tetragonal RhRuBaP2 [I-4m2]
functional: BEEF-vdW
density of states within about 0.4 eV of the Fermi energy: 0.399 states/eV per atom

orthorhombic Zn5AlY4 [Amm2]
functional: r2SCAN meta-GGA
density of states within about 0.4 eV of the Fermi energy: 0.758 states/eV per atom
mixing enthalpy with respect to Cmcm Y2Al3 and Cmcm Y2Zn3: -5.431 meV per atom

rhombohedral Al6CuPdBa2 [R-3m]
functional: WC
density of states within about 0.4 eV of the Fermi energy: 0.312 states/eV per atom

Si6GeSn5 [Cm], Sb substituting for Sn (site 3 of 5), 1 in 15
functional: DFT (PBEsol)
density of states within about 0.4 eV of the Fermi energy: 0.163 states/eV per atom

tetragonal CuPd14Ta [P4/mmm], Fe_Pd defect (site 3 of 5), 1 in 28
functional: DFT (PBEsol)
remark: doubtful: the average over energy may be far from the value at the Fermi level itself, and can even change the other way
density of states within about 0.4 eV of the Fermi energy: 0.978 states/eV per atom

orthorhombic Co2Sc7Se2 [Imm2], Bi_Sc defect (next to 3 Se), 1 in 21
functional: DFT-LDA
density of states within about 0.4 eV of the Fermi energy: 0.842 states/eV per atom

rhombohedral Cu6Ag [R-3], In_Ag defect, 1 in 4
functional: r2SCAN meta-GGA
density of states within about 0.4 eV of the Fermi energy: 0.280 states/eV per atom

triclinic Pd3VHfTe10 [P1]
functional: r2SCAN meta-GGA
density of states within about 0.4 eV of the Fermi energy: 0.433 states/eV per atom
spin polarization around the Fermi energy: 12.37 %
largest on-site spin moment: 1.519 μ_B

layered perovskite RuSr2O4 [I4/mmm]
functional: HSEsol
density of states within about 0.4 eV of the Fermi energy: 0.355 states/eV per atom

orthorhombic MoNbSe4 [Pmma]
functional: r2SCAN+rVV10
density of states within about 0.4 eV of the Fermi energy: 0.519 states/eV per atom

D019 Al3Y, Ga_Al defect, 1 in 18
functional: DFT-LDA
density of states within about 0.4 eV of the Fermi energy: 0.331 states/eV per atom

MgCuPI [Pmm2], neutral P-on-Cu antisite, 32-atom cell
functional: DFT (PBEsol)
density of states within about 0.4 eV of the Fermi energy: 0.401 states/eV per atom

Sc3TiN4 [Cmmm], neutral Sc vacancy (site 2 of 2), 32-atom cell
functional: HISS
density of states within about 0.4 eV of the Fermi energy: 0.076 states/eV per atom

orthorhombic Al2Cu3Y [Cmmm], La_Y defect, 1 in 6
functional: r2SCAN meta-GGA
density of states within about 0.4 eV of the Fermi energy: 0.385 states/eV per atom

cubic Pt6ZnMg [Fm-3m]
functional: MS2
density of states within about 0.4 eV of the Fermi energy: 0.718 states/eV per atom

cubic In2La6NO [Fm-3m], V_O⁰ defect, 40-atom cell
functional: DFT (PBEsol)
density of states within about 0.4 eV of the Fermi energy: 0.685 states/eV per atom

Heusler NbCo2Al [Fm-3m]
functional: DFT (PBEsol)
density of states within about 0.4 eV of the Fermi energy: 0.529 states/eV per atom
spin polarization around the Fermi energy: 12.16 %
largest on-site spin moment: 0.994 μ_B
MCA energy (positive for easy-axis anisotropy): 0.000 meV per atom
K_MCA (> 0 for an easy axis): 0.000 MJ/m³
orbital magnetic moment μL of the most magnetic species: 0.034 μ_B
experimental value: ordered moment = 0.67 μB (for Co)

hexagonal In2CoZr3Hf3 [P-62m]
functional: rSCAN
density of states within about 0.4 eV of the Fermi energy: 0.971 states/eV per atom

trigonal Hf6O [P-31m], H_i⁰ defect, 28-atom cell
functional: r2SCAN meta-GGA
density of states within about 0.4 eV of the Fermi energy: 0.566 states/eV per atom

rhombohedral SnZnRh4Sc2 [R-3m]
functional: DFT (PBEsol)
density of states within about 0.4 eV of the Fermi energy: 0.316 states/eV per atom

rhombohedral GaNi2GeO6 [R3]
functional: HSE06 hybrid DFT
density of states within about 0.4 eV of the Fermi energy: 0.162 states/eV per atom
spin polarization around the Fermi energy: 100 %
largest on-site spin moment: 1.525 μ_B

orthorhombic WTa5As6 [Amm2]
functional: rVV10
density of states within about 0.4 eV of the Fermi energy: 0.502 states/eV per atom

tetragonal Sc2Y2CSb2 [I4/mmm], Sb_Y⁰ defect, 35-atom cell
functional: SOGGA
density of states within about 0.4 eV of the Fermi energy: 0.689 states/eV per atom

tetragonal CuTi2H2 [I4/mmm]
functional: DFT (PBEsol)
density of states within about 0.4 eV of the Fermi energy: 0.708 states/eV per atom

monoclinic SnPt2Ca2 [C2/m], As_Sn defect, 1 in 6
functional: HSE06 hybrid DFT
density of states within about 0.4 eV of the Fermi energy: 0.334 states/eV per atom

hexagonal AlV2Ti2N3 [P63/mmc]
functional: DFT-LDA
density of states within about 0.4 eV of the Fermi energy: 0.543 states/eV per atom

tetragonal Al3InAg12 [P4/mmm], V_Ag⁰ defect (site 1 of 5), 32-atom cell
functional: r2SCAN meta-GGA
density of states within about 0.4 eV of the Fermi energy: 0.310 states/eV per atom

hexagonal BiPtLa [P63mc]
functional: r2SCAN+SOC
density of states within about 0.4 eV of the Fermi energy: 0.291 states/eV per atom

monoclinic Fe2Y2CSi2 [C2/m], V_Fe⁰ defect, 28-atom cell
functional: DFT (PBEsol)
density of states within about 0.4 eV of the Fermi energy: 0.542 states/eV per atom

cubic GaCuZr [F-43m], V_Zr⁰ defect, 48-atom cell
functional: OFR2
density of states within about 0.4 eV of the Fermi energy: 0.490 states/eV per atom

BaCaMg [I4mm]
functional: BEEF-vdW
density of states within about 0.4 eV of the Fermi energy: 1.119 states/eV per atom

tetragonal BiY2O2 [I4/mmm], As_Bi defect, 1 in 5
functional: r2SCAN meta-GGA
density of states within about 0.4 eV of the Fermi energy: 0.139 states/eV per atom